CsMnBr4 (space group R-3) by r2SCAN+U => net magnetic moment 0.67 μB/atom
hexagonal ZrSe (space group P6₃/mmc) by r²SCAN => formation energy -1.45 eV/atom
cubic LiHfIrSn (space group F4̄3m) by r²SCAN => calculated band gap 1.98 eV
tetragonal BaMg₄Ge₂ (space group P4₂/mnm) by r²SCAN => density 3.72 g/cm³, energy above competing phases 43 meV/atom, cohesive energy 2.76 eV/atom, states at Fermi level 0.36 per eV per atom
Na2FeF6 (space group P-31m) by r2SCAN+U => formation energy -2.55 eV/atom
orthorhombic CaFeN₂ (space group Pna2₁) by r²SCAN => largest atomic moment 2.14 μB, magnetisation 0.00 T, size of the spin polarisation at Fermi level 0.0 %, lead of parallel spins over the best other order -242.6 meV per magnetic atom
tetragonal Mg₂Ti₂NbN₅ (space group I4₁/a) by r²SCAN => formation energy -1.52 eV/atom
cubic La₃Au₃Sb₄ (space group I4̄3d) by GGA-PBEsol => density 9.71 g/cm³
tetragonal Ba₃Lu₂O₅S (space group P4/mmm) by r²SCAN => volume 19.2 Å³/atom
monoclinic MnCrO₂ (space group C2/c) by r²SCAN => formation energy -1.76 eV/atom
tetragonal Eu₂VO₃Br (space group P4/nmm) by GGA-PBE => density 6.44 g/cm³, energy above competing phases 69 meV/atom, cohesive energy 5.34 eV/atom, states at Fermi level 0.80 per eV per atom
triclinic Sr₄OsO₆Cl (space group P1̄) by r2SCAN+rVV10 => density 5.21 g/cm³, energy above competing phases 176 meV/atom, cohesive energy 5.34 eV/atom
monoclinic Yb₂Be₂NiSi₂O₁₀ (space group P2₁/c) by r2SCAN+U => density 6.23 g/cm³, energy above competing phases -11 meV/atom
tetragonal Na₂BaO₂ (space group I4̄2d) by HSE => formation energy -1.68 eV/atom
rhombohedral MgFe₂TiO₆ (space group R3) by r2SCAN+U => formation energy -2.45 eV/atom
trigonal Rb₃AcV₂O₈ (space group P3̄m1) by r²SCAN => volume 19.3 Å³/atom
orthorhombic Li₃Al₃Se₄S₂ (space group Pna2₁) by r2SCANh => calculated band gap 4.70 eV
tetragonal KAgF₂ (space group I4₁/amd) by evGW0 => calculated band gap 4.66 eV
rhombohedral cadmium metagermanate (space group R3̄c) by r²SCAN => volume 10.3 Å³/atom; vs experimental value: CdGeO3 (C2/c): volume = 13.41 Å³/atom (diffraction)
orthorhombic LaNiAl₂ (space group Pmma) by r²SCAN => density 5.32 g/cm³, cohesive energy 4.51 eV/atom, states at Fermi level 0.746 per eV per atom
monoclinic gadolinium borate (space group P2₁/c) by GGA-PBE => formation energy -2.86 eV/atom
monoclinic Cu₅ScS₄ (space group P2/m) by DD-r2SCANH with spin-orbit coupling => calculated band gap 1.56 eV
rhombohedral Fe₃CrO₆ (space group R32), transition: Néel by r2SCAN+U fit to orders => Curie-Weiss temperature by the fit to orders -861 K, magnon bandwidth by the fit to orders 99 meV, magnon speed by the fit to orders 27.8 km/s
Na3Mn(CO3)As (space group P21) by r²SCAN => density 3.09 g/cm³, energy above competing phases 44 meV/atom, cohesive energy 4.26 eV/atom
rhombohedral Ba₂PrNbO₆ (space group R3̄) by r²SCAN (remark: 4f moments left out) => net magnetic moment 0.00 μB/atom
orthorhombic perovskite sodium antimonate by r²SCAN => density 5.67 g/cm³, energy above competing phases 49 meV/atom, cohesive energy 4.17 eV/atom; vs experimental value: NaSbO3 (R-3): density = 4.8 g/cm³ (powder, commercial grade, about 95% pure)
AuTl3 (space group Pm-3m) by r²SCAN => net magnetic moment 0.00 μB/atom
tetragonal Li₄Mg₂AlSi (space group P4̄m2) by HSE => volume 17.1 Å³/atom
orthorhombic CsScSnSe₃ (space group Cmcm) by r2SCAN+rVV10 => calculated least direct gap 1.84 eV
TiVBr2Cl2 (space group P2/c) by r2SCAN+U+rVV10 => largest atomic moment 2.47 μB, magnetisation 0.00 T, lead of parallel spins over the best other order -130 meV per magnetic atom
tetragonal Ra₂PbFeO₆ (space group P4mm) by r²SCAN => formation energy -1.96 eV/atom
tetragonal SrRuSi (space group P4/nmm) by r²SCAN => volume 25.5 Å³/atom